At the PBE+D3(BJ) level, NbW3S5Se3 [Pm] (+0.75% biaxial strain in the (001) plane) shows a mean atomic volume of 19 Å3/atom.
At the PBEsol level, the indium gallium aluminum oxide In2GaAlO4 [P-3m1, no. 164] shows a mean atomic volume of 12 Å3/atom.
According to MACE-MPA-0 (machine-learned potential), Zr3HfO8 [P-4m2] has a mean atomic volume of 12 Å3/atom.
According to PBEsol, CdAs2 [I4122] (+2% biaxial strain in the (001) plane) has a mean atomic volume of 25 Å3/atom.
At the rVV10 level, GaB2N2P [Amm2, no. 38] shows a mean atomic volume of 14 Å3/atom.
According to LDA, cubic perovskite ZrPbO3 has a mean atomic volume of 14 Å3/atom. Measurements on ZrPbO3 (Pbam) find a volume of 14.27 Å³/atom (100 K, diffraction).
According to MACE-MPA-0 (machine-learned potential), Ti4CN3 [C2/m, no. 12] (under biaxial strain of +0.75% in the (001) plane) has a mean atomic volume of 10 Å3/atom.
According to SevenNet-0 (machine-learned potential), ThCo2 [Fd-3m] has a mean atomic volume of 16 Å3/atom.
According to PBEsol, antiperovskite Cr3GaN [Pm-3m] (+1% biaxial strain in the (001) plane) has a mean atomic volume of 11 Å3/atom.
According to MACE-MPA-0 (machine-learned potential), ordered Hf0.75Ti0.25O2 [P-4m2, no. 115] has a mean atomic volume of 11 Å3/atom.
At the PBE level, Zr4C3N [R-3m, no. 166] (under biaxial strain of -1.6% in the (10-10) plane) shows a mean atomic volume of 13 Å3/atom.
According to PBE, Pt2Ti2GeSi [R3m, no. 160] has a mean atomic volume of 18 Å3/atom.
According to PBEsol, Hg3Zn2SeTe4 [R3m] (-1.5% biaxial strain in the (0001) plane) has a mean atomic volume of 30 Å3/atom.
At the LDA level, Mg2SeTe [R3m] shows a mean atomic volume of 29 Å3/atom.
According to WC, phenacite-type Ge3N4 (under biaxial strain of -1.2% in the (0001) plane) has a mean atomic volume of 12 Å3/atom.
According to rVV10, AlB2N3 [R32, no. 155] (external pressure of 1 GPa) has a mean atomic volume of 10 Å3/atom.
According to r²SCAN, AlB2-type HoB2 (under biaxial strain of +1% in the (0001) plane) has a mean atomic volume of 12 Å3/atom. Experiment gives unstrained HoB2 (P6/mmm) a volume of 11.85 Å³/atom (diffraction).
At the PET-OMAD-S (machine-learned potential) level, Si3Ge2Sn [Imm2, no. 44] (under biaxial strain of +1.2% in the (001) plane) shows a mean atomic volume of 23 Å3/atom.
According to PET-OMat-S (machine-learned potential), ordered In0.75Al0.25As [P1, no. 1] (Cm chemical order, 42% hetero-pairs) has a mean atomic volume of 28 Å3/atom.
At the EAM (force field) level, AlNi intermetallic [R-3m, no. 166] (remark: doubtful: it relaxed to a cell whose proportions differ from the given one's by over 8%) shows a mean atomic volume of 14 Å3/atom. In the lab, AlNi (Pm-3m) shows a volume of 11.96 Å³/atom (diffraction).
According to r²SCAN, the magnesium cadmium zinc oxide MgCd4Zn3O8 [Pm, no. 6] has a mean atomic volume of 14 Å3/atom.
According to PBE, the niobium platinum sulfide NbPtS4 [P2/m, no. 10] (external pressure of 6 GPa) has a mean atomic volume of 18 Å3/atom.
At the PBEsol level, Ti2La3N3O4 [I-4m2, no. 119] (uniaxial [001] strain of -1%) shows a mean atomic volume of 13 Å3/atom.
At the PBE+U level, the calcium copper vanadium fluoride Ca2CuVF10 [P-1, no. 2] shows a mean atomic volume of 16 Å3/atom.
According to PBE, SnZn2GeO6 [R3, no. 146] has a mean atomic volume of 11 Å3/atom.
According to PBE, the barium aluminum zirconium oxide BaAl2ZrO6 [R32, no. 155] has a mean atomic volume of 11 Å3/atom.
At the PBE+D3(BJ) level, MoWS2Se2 [Pm, no. 6] shows a mean atomic volume of 19 Å3/atom.
At the PET-MAD-S 1.6+D3(BJ) (machine-learned potential) level, Y2Se2Te [I-4m2, no. 119] shows a mean atomic volume of 34 Å3/atom.
At the MACE-MPA-0 (machine-learned potential) level, FeGa4 intermetallic [Im-3m, no. 229] shows a mean atomic volume of 17 Å3/atom.
At the PBE level, defect chalcopyrite Ga2CdSe4 (under biaxial strain of -1% in the (001) plane) shows a mean atomic volume of 27 Å3/atom. Experiment gives unstrained Ga2CdSe4 (I-4) a volume of 25.28 Å³/atom (diffraction).
According to PET-OMat-S (machine-learned potential), Ge5HfN8 [Pm] has a mean atomic volume of 13 Å3/atom.
At the PBE level, LaAl4 [I4/mmm] shows a mean atomic volume of 21 Å3/atom.